Simulation summary

compound & space group & case & method & volume [Å³/atom] & measured \\
\hline
LiCaAlF6 & P-31c & -1% biaxial strain in the (0001) plane & PET-OMAD-S (machine-learned potential) & 11 & unstrained LiCaAlF6 (P-31c): volume = 11.57 Å³/atom (diffraction) \\
rocksalt lanthanum arsenide & Fm$\bar{3}$m, cubic & -1.5% biaxial strain parallel to (110) & PBE & 29 & unstrained LaAs (Fm-3m): volume = 28.72 Å³/atom (diffraction) \\